First-principles data

formula  symmetry  system  theory  remark  result  experiment
tetragonal Ag2HgI4  No. 111  -  DD-PBE0  -  calculated energy band gap 2.4 eV  Ag2HgI4 (I-4): band gap 2.45 eV (nanostructure, diffuse reflectance)
Mg2HgZnTe4  I-42m  -  DFT (PBEsol)  doubtful  total (electronic + ionic) dielectric constant 12  -
tetragonal InBN2  No. 115  -  optB88-vdW  -  conduction-band effective mass 0.15 m₀  -
Ba2SrCu6Ga3  C2/m  -  MACE-MPA-0 (machine-learned potential)  -  transverse acoustic velocity v_T in polycrystalline form 1.961 km/s; θ_D^el 229.9 K  -
tetragonal HfNb2CN2  No. 107  -  DFT (PBEsol)  -  single-crystal elastic constant C33 542.8 GPa; single-crystal elastic constant C44 121.8 GPa; polarization-averaged intraband plasma energy 7.309 eV; ħω_p,ab 8.832 eV; ħω_p,c 2.061 eV; ρ × λ (directional average) 8.034 10⁻¹⁶ Ω m²  -
SrTiPt2Ga  I-4m2  -1% biaxial strain in the (001) plane  DFT (PBEsol)  -  density of states N(E) averaged over approximately E_F ± 0.2 eV 0.971 states/eV per atom; E(ε) − E(0) 1.419 meV atom⁻¹; average of the two in-plane principal stresses (tension taken as positive) -1.288 GPa  -
K2CoF2Br2  C2/m  +1% biaxial strain in the (001) plane  hybrid DFT (HSE06)  -  net magnetization 0.4 μB/atom  -
orthorhombic WAlS4  No. 65  -  optPBE-vdW  -  density of states N(E) averaged over approximately E_F ± 0.2 eV 0.613 states/eV per atom  -
trigonal YCuTe2  No. 156  -  hybrid DFT (HSE06)  without LO-TO splitting  maximum zone-center phonon frequency (no LO-TO splitting) 185 cm⁻¹  -
orthorhombic-II HfO2  -  +2.4% biaxial strain in the (001) plane, other dimensions held  DFT (LDA)  -  calculated minimum direct band gap 3.223 eV  unstrained HfO2 (monoclinic, P21/c): smallest direct gap 5.61 eV (powder, 300 K, diffuse reflectance)
trigonal ZrNb2ReS8  No. 156  +1.6% biaxial strain in the (0001) plane  v2-sregTM  doubtful: the cells may be in different spin or electronic states, so their differences needn't come from the stated change  net magnetization 0.0 μB/atom  -
monoclinic Mg2Ge2As3P  No. 5  -  DFT (r2SCAN)  -  enthalpy of formation -0.4 eV per atom  -
TaMo4  I4/m  +1.2% biaxial strain in the (001) plane  EAM (force field)  without LO-TO splitting  maximum zone-center phonon frequency (no LO-TO splitting) 245 cm⁻¹  -
Al8NP7  P-4m2  -  AM05  -  harmonic mean of the directional hole effective masses 0.487 m₀  -
rhombohedral ordered Sn0.1875Si0.3125Ge0.5  No. 160  -  DFT (r2SCAN)  -  volume 24 Å3/atom  -
Ta5Mo  P2/m  -  HSEsol+SOC  -  calculated energy band gap 0.0 eV  -
hexagonal MoS2  No. 186  -  rVV10  -  D_calc 4.838 g cm⁻³; mean nearest-neighbour distance 2.452 Å; a 3.244 Å; c-axis lattice parameter 12.06 Å; average distance from the Mo site to its 6 nearest neighbors 2.452 Å  MoS2 (molybdenite, P63/mmc): density 4.9982 g/cm³ (299 K, X-ray diffraction)
monoclinic CsRbAs2H2  No. 8  -  hybrid DFT (HSE06)  -  highest Γ-point phonon frequency of the simulation cell 2042 cm⁻¹; mixing energy relative to CsAsH and RbAsH in the C2/m structure 4.107 meV atom⁻¹  -
NiAs-type CrSe  P63/mmc  -  LDA (VWN)  not the ground state  density of states N(E) averaged over approximately E_F ± 0.2 eV 0.642 states/eV per atom; mean carrier speed at the Fermi energy 3.346 10⁵ m/s; spin polarization ratio near the Fermi energy 38.02 %; highest spin moment of any atom 3.470 Bohr magnetons  ordered moment 2.9 μB (powder, for Cr, in the basal plane, neutron diffraction)
rhombohedral Cu2Zn3O5  No. 160  -  HSEsol  -  volume 11 Å3/atom  -
Ba2RuZnO6  Fm-3m  +2% uniaxial strain along [111], other dimensions held  hybrid DFT (HSE06)  not the ground state; doubtful: the run may have ended in a false, metastable or unconverged electronic or spin state  density of states N(E) averaged over approximately E_F ± 0.2 eV 0.315 states/eV per atom; E(ε) − E(0) -1.972 meV atom⁻¹  -
rhombohedral ordered InSe0.5S0.5  No. 160  -  SCAN+rVV10  -  conduction-band effective mass 0.30 m₀  -
orthorhombic Pt4AgTiCu4  No. 47  at 20 GPa  EAM (force field)  -  volume 13 Å3/atom  -
AlZr3Ti2  P4/mmm  -  DFT (LDA)  -  volume 19 Å3/atom  -
monoclinic Cd4Zn2SeS3Te2  No. 5  -  DFT (PBEsol)  -  conduction-band effective mass 0.08 m₀  -
cubic CaScZnGa  No. 216  -  DFT (r2SCAN)  -  enthalpy of formation -0.4 eV per atom  -
TmBi2Se4Br  P4/mmm  -  DFT (r2SCAN)  -  volume 29 Å3/atom  -
monoclinic CuNiO2  No. 12  +1% biaxial strain in the (001) plane, other dimensions held  DFT (r2SCAN)  doubtful  softest optical mode frequency at q = 0 (negative if unstable) 147.7 cm⁻¹  -
hexagonal TaHfInC  No. 187  on the lattice of TaNbInC  hybrid DFT (HSE06)  -  density of states N(E) averaged over approximately E_F ± 0.2 eV 0.244 states/eV per atom  -
Ca2SiTe4  I-42m  -  PET-MAD-S 1.6+D3(BJ) (machine-learned potential)  without LO-TO splitting  maximum zone-center phonon frequency (no LO-TO splitting) 364 cm⁻¹  -
CaAlGa3O7  P1  +2% uniaxial strain along [010]  DFT (PBEsol)  doubtful: the cell isn't fully relaxed  E(ε) − E(0) 1.208 meV atom⁻¹; uniaxial stress σ (positive in tension) 1.457 GPa  -
tetragonal Cd4SSeTe2  No. 111  -  Stillinger-Weber (force field)  -  single-crystal elastic constant C44 30.50 GPa; Poisson's ratio (Hill) 0.276; polycrystalline longitudinal elastic wave velocity v_l 3.812 km/s; transverse acoustic velocity v_T in polycrystalline form 2.120 km/s; θ_D^el 226.4 K  -